1. Ti3TaCo4 [P4/mmm]: optPBE-vdW volume per atom 13.4 A^3/atom
2. Ga3Al2P4As [R3m], +1% biaxial strain in the (0001) plane: PBEsol computed VBM–CBM gap 1.17 eV
3. WRu5 [P-62m]: SG4 DOS within ~0.2 eV of E_F 0.759 states/eV per atom
4. Mn5S6 [P-31c]: r²SCAN (remark: not the ground state) volume per atom 18.2 A^3/atom
5. Mg2SnZnO4 [P2/m]: PBEsol (remark: doubtful) hole effective mass m_h* harmonically averaged over directions 0.858 mₑ
6. WV2C [Cmcm]: r²SCAN volume per atom 11.3 A^3/atom
7. hexagonal WO3 [P6/mmm], under +3.38% shear between [1-100] and [0001]: r²SCAN (remark: doubtful) hole effective mass m_h* harmonically averaged over directions 1.835 mₑ
8. BaCaCdAs2 [Cmc2_1]: HSE06 formation enthalpy -1.13 eV per atom
9. ordered W0.5Mo0.5VSe4 [Cm], under biaxial strain of -2.4% in the (100) plane: rev-vdW-DF2 computed VBM–CBM gap 0.00 eV
10. Fe2Ni9Cu [P4/mmm]: r²SCAN magnetization M 0.99 Bohr magnetons per atom
11. Pb4HgTe5 [C2/m]: MACE-MPA-0 (machine-learned potential) volume per atom 34.2 A^3/atom
12. HfZrCoSi2 [I-4m2]: r²SCAN (remark: without LO-TO splitting) ω_max(Γ) 508 cm⁻¹
13. AuCuBrI [P3m1]: GW (G₀W₀@HSE06) computed lowest direct band-gap energy E_dir 1.379 eV
14. Nd2Co2Al [Immm], at 5 GPa: PBEsol+DMFT highest long-lived on-site d-electron moment in the paramagnetic (PM) phase 0.148 μ_B, maximum instantaneous local moment of a d shell 1.413 μ_B, QP mass enhancement 1.246
15. PtPd2NiGe4 [Pm], +1.5% uniaxial strain along [001]: WC DOS within ~0.2 eV of E_F 0.316 states/eV per atom, E_strained − E_unstrained 1.302 meV/atom, uniaxial tensile stress (negative in compression) 1.575 GPa
16. LN-type ZnTiO3: rigid-ion Morse (force field) volume per atom 10.1 A^3/atom
17. NdScSb [I4/mmm]: r²SCAN DOS within ~0.2 eV of E_F 1.131 states/eV per atom, spin polarization P close to the Fermi level 81.80 %, maximum atom-resolved spin moment 3.221 μ_B
18. LaB2C [R-3m]: LDA DOS within ~0.4 eV of E_F 0.302 states/eV per atom, modulus of rigidity (Hill average) 106.5 GPa, VRH-averaged elastic modulus E 259.9 GPa, C11 347.9 GPa, C12 70.37 GPa, C13 78.37 GPa
19. Rb2Al2BiAsH2 [Pm], -2.4% strain along [010], no Poisson relaxation: LAK computed VBM–CBM gap 1.80 eV
20. CS14 [R-3m], under biaxial strain of -1.5% in the (0001) plane: PET-OMAD-S+D3(BJ) (machine-learned potential) E_strained − E_unstrained 0.928 meV/atom, average in-plane stress (σ_xx + σ_yy)/2 (tensile > 0) -0.461 GPa
21. MgLi2PbS4 [I-42m]: r2SCAN-L computed lowest direct band-gap energy E_dir 1.371 eV
22. high quartz (SiO2): rigid-ion Morse (force field) volume per atom 13.8 A^3/atom [experiment: volume = 13.23 Å³/atom (diffraction)]
23. Ni7Ge [P-6m2], under biaxial strain of +1.2% in the (0001) plane: PBEsol out-of-plane strain ε_⊥ for the (0001) orientation -0.931 %
24. CaPt2AlSn [P4/nmm], uniaxial strain ∥ [110]: -2%: CHGNet 0.3.0 (machine-learned potential) E_strained − E_unstrained 0.554 meV/atom, uniaxial tensile stress (negative in compression) -0.509 GPa